First-principles data

When Gd substituting for Nb in A15 Nb3Pt (space group Pm-3n) (1 in 24) is calculated with r2SCAN meta-GGA, the ΔE_sub is 0.96 eV.

We ran DD-r2SCANH on Cd substituting for W in wolframite-type MgWO4 (space group P2/c) (1 in 4) (remark: doubtful) and found that its computed maximum bandgap in the neighbourhood of the Fermi energy is 1.786 eV. As measured, undoped MgWO4 (wolframite, monoclinic, P2/c) has a band gap of 4.06 eV.

When Co substituting for Cd in Cd2SnO4 (space group Pbam) (1 in 8) is calculated with DD-r2SCANH, the computed E_LUMO − E_HOMO is 2.659 eV, the net spin magnetisation per cell is 3.001 Bohr magnetons and the highest spin magnetic moment among all atomic sites is 2.774 Bohr magnetons.

We ran GGA-PBEsol on indium substituting for palladium (site 1 of 5) in CrPd₁₄Ag (space group P4/mmm, no. 123) (1-in-28 replacement) and found that its near-Fermi-level density of states (DOS, window half-width ≈ 0.4 eV) is 1.231 states/eV per atom, its spin polarization ratio near the Fermi energy is 18.75 % and its highest spin magnetic moment among all atomic sites is 2.822 Bohr magnetons.

When the (100) surface of CdZn₂SeTe₂ (space group I4̄m2, no. 119) (d_slab = 10.7 Å) is calculated with TASK, the VBM depth below vacuum is 5.45 eV.

When the (11-20) surface of CaHg2 (space group P6/mmm) (4.9 Å film) is calculated with r2SCAN meta-GGA, the avg. NN distance rNN is 3.111 Å, the distance between the top and bottom atomic planes of the slab is 2.784 Å and the shortest interatomic distance is 3.033 Å.

When Sc₃HfZr₂Ir₆ (space group Cmmm, no. 65) is calculated with PET-OMat-S (machine-learned potential), the heat of formation is -0.95 eV atom⁻¹.

We ran SevenNet-0 (machine-learned potential) on aluminum substituting for gallium (site 2 of 3) in In₃Ga₃PAs₅ (space group Cm, no. 8) (1-in-9 replacement) and found that its ΔE_sub is -0.36 eV.

We ran GGA-PBEsol on rhenium substituting for gold in A15 Ta₃Au (1-in-8 replacement) and found that its near-Fermi-level density of states (DOS, window half-width ≈ 0.4 eV) is 0.994 states/eV per atom.

When the (010) surface of Cd₅S₂SeTe₂ (space group Cm, no. 8) (d_slab = 4.3 Å) is calculated with GGA-PBEsol, the surface energy per unit area is 0.27 J/m2.

When N substituting for C (3-fold site) in Y2Cr2C3 (space group C2/m) (1 in 12) is calculated with DFT-LDA (remark: doubtful: it includes the strain energy of another functional's geometry), the ΔE_sub is -2.35 eV.

We ran GGA-PBEsol on V₃CoNi₂ (space group P4/mmm, no. 123) and found that its heat of formation is -0.20 eV atom⁻¹.

When a (001) film of YFe4Sn6 (about 9 Å thick (on the ordered crystal's own axes)) is calculated with AM05, the near-Fermi-level density of states (DOS, window half-width ≈ 0.2 eV) is 0.784 states/eV per atom, the spin polarization ratio near the Fermi energy is -31.13 % and the highest spin magnetic moment among all atomic sites is 1.837 Bohr magnetons.

We ran r2SCAN meta-GGA on a neutral yttrium-on-scandium antisite (site 1 of 3) in YSc₃Cu₄ (space group P4/mmm, no. 123) (cell size N_atoms = 32) and found that its mean radial displacement of the defect's first coordination shell (positive outward) is 0.085 Å and its largest displacement of a host atom is 0.085 Å.

When Al₆N₅As (space group R3, no. 146) is calculated with r2SCAN meta-GGA, the unit-cell edge length a is 5.637 Å and the c lattice constant is 15.68 Å.

We ran optB88-vdW on silicon substituting for carbon in thallium tetracyanoborate (space group C2/c, no. 15) (1-in-16 replacement) (remark: doubtful: it includes the strain energy of another functional's geometry) and found that its ΔE_sub is 1.93 eV.